Compound	Space group	System	Method	Remark	Result	measured
SrMn2Sb2	P-3m1	substitutional tin impurity at the antimony site (Sn_Sb), 1 of 12 replaced	HSE06 hybrid DFT	-	calculated width of the largest electronic gap close to EF 0.336 eV; calculated highest occupied to lowest unoccupied eigenvalue gap 0.000 eV	-
YBiCl6	C2	-	HSE06+D3(BJ)	-	calculated width of the largest electronic gap close to EF 5.137 eV; calculated highest occupied to lowest unoccupied eigenvalue gap 5.137 eV	-
ordered GeS0.25Se0.75	Pm	substitutional chlorine impurity at the sulfur site (Cl_S) (site 1 of 2), 1 of 4 replaced	HSE06 hybrid DFT	-	calculated width of the largest electronic gap close to EF 1.125 eV; calculated highest occupied to lowest unoccupied eigenvalue gap 0.000 eV	GeS0.25Se0.75 (alloy, Pnma): band gap = 1.27 eV (nanostructure, diffuse reflectance)
SrLaFeSnO6	Pc	Al substituting for Sn, 1 in 4	GGA-PBEsol	not the ground state; doubtful	calculated width of the largest electronic gap close to EF 0.312 eV	-
LaAuSTe	Pbcm	-	r2SCAN meta-GGA	-	calculated width of the largest electronic gap close to EF 0.869 eV; calculated highest occupied to lowest unoccupied eigenvalue gap 0.869 eV	-
Ga2AlPAs2	Imm2	-1% biaxial strain in the (010) plane, {100} in the parent tetragonal cell	DFT-LDA	-	calculated width of the largest electronic gap close to EF 1.074 eV; calculated highest occupied to lowest unoccupied eigenvalue gap 1.074 eV	-
zinc blende indium nitride	-	substitutional yttrium impurity at the indium site (Y_In), 1 of 16 replaced	HSE06 hybrid DFT	-	calculated width of the largest electronic gap close to EF 0.838 eV; calculated highest occupied to lowest unoccupied eigenvalue gap 0.838 eV	undoped InN (zincblende, F-43m): band gap = 0.61 eV (direct)
K2PdS2	Immm	substitutional antimony impurity at the palladium site (Sb_Pd), 1 of 7 replaced	DD-RSH-CAM	-	calculated width of the largest electronic gap close to EF 1.791 eV; calculated highest occupied to lowest unoccupied eigenvalue gap 1.791 eV; total magnetic moment per cell 1 Bohr magnetons; largest atomic spin magnetic moment 0.247 Bohr magnetons	-
In4Ga3As7	P1	neutral vacancy on the indium sublattice (V_In) (site 3 of 4), simulation box of 28 atoms	HSE06 hybrid DFT	-	calculated width of the largest electronic gap close to EF 0.445 eV; calculated highest occupied to lowest unoccupied eigenvalue gap 0.000 eV	-
ordered Cd0.5Hg0.5S	Pna21	-	r²SCAN+SOC	-	calculated width of the largest electronic gap close to EF 0.695 eV; calculated highest occupied to lowest unoccupied eigenvalue gap 0.695 eV	-
Sr3Sn2O7	Cmcm	substitutional sulfur impurity at the oxygen site (S_O) (site 2 of 4), 1 of 14 replaced	DD-RSH-CAM	-	calculated width of the largest electronic gap close to EF 3.821 eV; calculated highest occupied to lowest unoccupied eigenvalue gap 3.821 eV	-
KInGe2O6	C2/c	substitutional sulfur impurity at the oxygen site (S_O) (site 2 of 3), 1 of 24 replaced	HSE06 hybrid DFT	-	calculated width of the largest electronic gap close to EF 3.429 eV; calculated highest occupied to lowest unoccupied eigenvalue gap 3.429 eV	-
Ba2Cu3VS6	C2/c	-	GGA-PBEsol	-	calculated width of the largest electronic gap close to EF 0.668 eV; calculated highest occupied to lowest unoccupied eigenvalue gap 0.668 eV	-
TiSn3S2Se6	P3m1	-	HISS	-	calculated width of the largest electronic gap close to EF 1.067 eV; calculated highest occupied to lowest unoccupied eigenvalue gap 1.067 eV	-
ZrSi2C3	Pmm2	-	r²SCAN0	-	calculated width of the largest electronic gap close to EF 1.727 eV; calculated highest occupied to lowest unoccupied eigenvalue gap 1.727 eV	-
ordered In0.5Al0.5S	Pnma	neutral aluminum-on-indium antisite (Al_In), simulation box of 32 atoms	HSE06 hybrid DFT	-	calculated width of the largest electronic gap close to EF 1.245 eV; calculated highest occupied to lowest unoccupied eigenvalue gap 1.245 eV	-
CsYZnSe3	Cmcm	substitutional nitrogen impurity at the selenium site (N_Se) (4-fold site), 1 of 18 replaced	GGA-PBEsol	-	calculated width of the largest electronic gap close to EF 2.016 eV; calculated highest occupied to lowest unoccupied eigenvalue gap 0.000 eV	undoped CsYZnSe3 (orthorhombic, Cmcm): band gap = 2.29 eV (single crystal, (001) face)
2H-SnS2	P-3m1	W substituting for Sn, 1 in 9	DD-RSH-CAM	-	calculated width of the largest electronic gap close to EF 1.204 eV; calculated highest occupied to lowest unoccupied eigenvalue gap 1.204 eV; total magnetic moment per cell 1.999 Bohr magnetons; largest atomic spin magnetic moment 1.416 Bohr magnetons	undoped SnS2 (2H, P-3m1): band gap = 2.2 eV (indirect)
SnGe	P-6m2	Si substituting for Ge (site 3 of 3), 16.7% Si	HSE06 hybrid DFT	-	calculated width of the largest electronic gap close to EF 0.223 eV; calculated highest occupied to lowest unoccupied eigenvalue gap 0.223 eV	-
silver fluoride	P63/mmc	substitutional mercury impurity at the silver site (Hg_Ag), 1 of 18 replaced	HSE06 hybrid DFT	-	calculated width of the largest electronic gap close to EF 1.058 eV; calculated highest occupied to lowest unoccupied eigenvalue gap 0.000 eV	undoped AgF (phase not stated): band gap = 2.8 eV (single crystal, indirect)
ordered In0.25Ga0.75N	Pmm2	substitutional phosphorus impurity at the nitrogen site (P_N) (next to 2 Ga and 2 In), 1 of 16 replaced	DFT-LDA	-	calculated width of the largest electronic gap close to EF 0.405 eV; calculated highest occupied to lowest unoccupied eigenvalue gap 0.405 eV	In0.25Ga0.75N (alloy, P63mc): band gap = 2.55 eV (film, 105 nm, 295 K, optical transmission)
Ga6P2As3Sb	Pmm2	substitutional indium impurity at the gallium site (In_Ga) (site 1 of 4), 1 of 12 replaced	GW (G₀W₀@r²SCAN)	-	calculated width of the largest electronic gap close to EF 1.166 eV; calculated highest occupied to lowest unoccupied eigenvalue gap 1.166 eV	-
cadmoselite (cadmium selenide)	-	substitutional titanium impurity at the cadmium site (Ti_Cd), Ti doping level: 5.56%	BEEF-vdW	doubtful: the moment doesn't fit the electron count, so bands are partly filled on this k-mesh	calculated width of the largest electronic gap close to EF 0.859 eV; calculated highest occupied to lowest unoccupied eigenvalue gap 0.000 eV	undoped CdSe (hexagonal, P63mc): band gap = 1.75 eV
lithium cuprate	C2/m	substitutional sulfur impurity at the oxygen site (S_O), 1 of 12 replaced	r²SCAN0	doubtful	calculated width of the largest electronic gap close to EF 3.678 eV	-
Cs2AgCuO4	Amm2	-	MS-PBEl	-	calculated width of the largest electronic gap close to EF 1.493 eV; calculated highest occupied to lowest unoccupied eigenvalue gap 1.493 eV	-
AlPS2Se2	P222	substitutional silicon impurity at the phosphorus site (Si_P) (next to 4 Se), 1 of 4 replaced	DFT-LDA	-	calculated width of the largest electronic gap close to EF 1.456 eV; calculated highest occupied to lowest unoccupied eigenvalue gap 0.000 eV	-
KTbS2	R-3m	substitutional strontium impurity at the terbium site (Sr_Tb), 1 of 7 replaced	r2SCAN meta-GGA	doubtful	calculated width of the largest electronic gap close to EF 1.136 eV	-
Na2TiGeO5	P4/nmm	-	HSE06 hybrid DFT	-	calculated width of the largest electronic gap close to EF 5.328 eV; calculated highest occupied to lowest unoccupied eigenvalue gap 5.328 eV	-
coesite (SiO2)	C2/c	Be substituting for Si (site 2 of 2), 1 in 8	B3PW91	-	calculated width of the largest electronic gap close to EF 5.285 eV; calculated highest occupied to lowest unoccupied eigenvalue gap 2.427 eV; total magnetic moment per cell 2 Bohr magnetons; largest atomic spin magnetic moment 0.455 Bohr magnetons	undoped SiO2 (phase not stated): band gap = 9.0 eV (300 K)
pyrite-type CdSe2	-	neutral vacancy on the cadmium sublattice (V_Cd), simulation box of 24 atoms	WC	-	calculated width of the largest electronic gap close to EF 0.579 eV; calculated highest occupied to lowest unoccupied eigenvalue gap 0.000 eV	-
ZnTe2V2O10	P-1	neutral vacancy on the tellurium sublattice (v_Te), simulation box of 30 atoms	HSE06 hybrid DFT	-	calculated width of the largest electronic gap close to EF 2.802 eV; calculated highest occupied to lowest unoccupied eigenvalue gap 2.802 eV	-
CoFCl	-	neutral vacancy on the chlorine sublattice (V_Cl) in a sheet, simulation box of 36 atoms	r2SCAN meta-GGA	doubtful: the cell isn't fully relaxed	calculated width of the largest electronic gap close to EF 0.761 eV; calculated highest occupied to lowest unoccupied eigenvalue gap 0.761 eV	-